MACE-MPA-0 (machine-learned potential) gives orthorhombic Hf5In [#65] an average volume per atom of 22.1 Å³ per atom.
PET-OMat-S (machine-learned potential) predicts that rhombohedral HgMgSeTe [#160] has an average volume per atom of 32.4 Å³ per atom.
BEEF-vdW gives trigonal Ca3Cu2Hg2P4 [#164] an average volume per atom of 21.0 Å³ per atom.
MACE-MPA-0 (machine-learned potential) predicts that rhombohedral Cd7Se3Te4 [#160] has an average volume per atom of 33.9 Å³ per atom.
DFT (r2SCAN) predicts that HfRu4Zn2Ge [P4/mmm] has an average volume per atom of 14.2 Å³ per atom.
DFT (PBEsol) gives ferroelectric lithium tantalate [#161] an average volume per atom of 10.5 Å³ per atom. Measurements on it find a volume of 10.57 Å³/atom (293 K, diffraction).
PET-OMat-S (machine-learned potential) predicts that chalcopyrite cadmium tin phosphide [#122] (-1% isotropic strain within the (100) plane) has an average volume per atom of 26.0 Å³ per atom.
r²SCAN+rVV10 gives cubic Ba6MgPbO2 [#225] (-1% isotropic strain within the (001) plane) an average volume per atom of 32.9 Å³ per atom.
LC-ωPBE predicts that Zr2RuNiBi2 [I-42d] has an average volume per atom of 20.1 Å³ per atom.
MS-PBEl predicts that cubic InAlTe3 [#221] has an average volume per atom of 30.9 Å³ per atom.
DFT (r2SCAN) predicts that fluorite-type platinum dialuminide (under uniaxial strain of -1% in the [111] direction) has an average volume per atom of 17.1 Å³ per atom. In experiments on unstrained PtAl2 (Fm-3m), the volume is 17.20 Å³/atom (diffraction).
PET-OMat-S (machine-learned potential) predicts that tetragonal NaMnBi [#129] has an average volume per atom of 29.6 Å³ per atom.
hybrid DFT (HSE06) predicts that monoclinic Hf6C3N [#5] has an average volume per atom of 14.7 Å³ per atom.
PET-MAD-S 1.6 (machine-learned potential) predicts that orthorhombic BeZn3Se2Te2 [#25] has an average volume per atom of 24.1 Å³ per atom.
PET-OMat-S (machine-learned potential) gives PdAu5Ag4 [Cmmm] an average volume per atom of 17.5 Å³ per atom.
r²SCAN-L predicts that hexagonal LuAl2Ga6 [#191] has an average volume per atom of 17.9 Å³ per atom.
rVV10 predicts that C20H8S2 [P21/c] (at 4 GPa) has an average volume per atom of 9.0 Å³ per atom. Experiment gives C20H8S2 (P21/c) at ambient pressure a volume of 10.75 Å³/atom (173 K, diffraction).
PET-MAD-S 1.6+D3(BJ) (machine-learned potential) gives CSe2 [Pnma] an average volume per atom of 29.2 Å³ per atom.
DFT (LDA) gives orthorhombic Ta3AgAu2Zn6 [#65] an average volume per atom of 14.9 Å³ per atom.
HSE06+D3 predicts that tetragonal CTe2 (carbon ditelluride) [#136] has an average volume per atom of 40.3 Å³ per atom.
r²SCAN+rVV10 predicts that tetragonal Sc5HfMn4 [#123] has an average volume per atom of 20.0 Å³ per atom.
MACE-MPA-0 (machine-learned potential) predicts that orthorhombic CaLaCuS3 [#63] has an average volume per atom of 22.7 Å³ per atom.
DFT (PBEsol) gives cubic NiNb [#221] an average volume per atom of 14.1 Å³ per atom.
DFT (r2SCAN) predicts that tetragonal V7Si [#139] has an average volume per atom of 13.2 Å³ per atom.